crystal, symmetry, theory, birefringence in HSE06, refractive index in HSE06, experiment
As2TeSe2, R-3m, "HSE06, on the structure from r2SCAN+rVV10, of the electrons alone, at long wavelengths", 2.084, 5.847, -
MgSn₂O₃, "Cmcm, #63", "HSE06, on the structure from r2SCAN+rVV10, of the electrons alone, at long wavelengths", 0.226, 2.414, -
perovskite gadolinium orthogallate, -, "HSE06, on the structure from r2SCAN, of the electrons alone, at long wavelengths", 0.028, 2.042, -
SrAuO₂, "C2/m, #12", "HSE06, on the structure from r2SCAN, of the electrons alone, at long wavelengths", 0.405, 2.276, -
zinc molybdate, "P2/c, #13", "HSE06, on the structure from r2SCAN, of the electrons alone, at long wavelengths", 0.199, 2.222, -
ferroelectric lithium tantalate, -, "HSE06, on the structure from r2SCAN, of the electrons alone, at long wavelengths", 0.002, 2.082, "size of the birefringence = 0.006 (single crystal, at 589 nm), refractive index = 2.175 (single crystal, at 589 nm)"
orthorhombic Ba2SiO4, Pnma, "HSE06, on the structure from r2SCAN+rVV10, of the electrons alone, at long wavelengths", 0.027, 1.804, "refractive index = 1.81 (at 589 nm, least principal value, immersion)"
LiTaO₂, "P6₃/mmc, #194", "HSE06, on the structure from r2SCAN, of the electrons alone, at long wavelengths", 1.138, 2.680, -
tribarium silicate, "I4/mcm, #140", "HSE06, on the structure from r2SCAN+rVV10, of the electrons alone, at long wavelengths", 0.009, 1.854, -
PbS, Pnma, "HSE06, on the structure from r2SCAN+rVV10, of the electrons alone, at long wavelengths", 0.376, 3.319, PbS (Fm-3m): refractive index = 4.2
PbAs2O6, P-31m, "HSE06, on the structure from r2SCAN, of the electrons alone, at long wavelengths", 0.010, 1.980, refractive index = 2.2 (at 589 nm)
Ca₄HfN₄, "P1̄, #2", "HSE06, on the structure from r2SCAN, of the electrons alone, at long wavelengths", 0.040, 2.244, -
GdNbO4, C2/c, "HSE06, on the structure from r2SCAN, of the electrons alone, at long wavelengths", 0.103, 2.076, -
orthorhombic calcium titanium oxide, -, "HSE06, on the structure from r2SCAN+rVV10, of the electrons alone, at long wavelengths", 0.008, 2.237, "size of the birefringence = 0.017 (perovskite, at 589 nm), refractive index = 2.38 (perovskite, at 589 nm, mean index)"
ZnBeO₂, "Pna2₁, #33", "HSE06, on the structure from r2SCAN, of the electrons alone, at long wavelengths", 0.029, 1.837, -
Ba4SrHf5O15, R-3m, "HSE06, on the structure from r2SCAN, of the electrons alone, at long wavelengths", 0.005, 2.015, -
potassium wolframate, "C2/m, #12", "HSE06, on the structure from r2SCAN, of the electrons alone, at long wavelengths", 0.007, 1.574, -
ZrS3, P21/m, "HSE06, on the structure from r2SCAN+rVV10, of the electrons alone, at long wavelengths", 0.501, 2.556, -
CuAlSeS, I212121, "HSE06, on the structure from r2SCAN+rVV10, of the electrons alone, at long wavelengths", 0.005, 2.436, -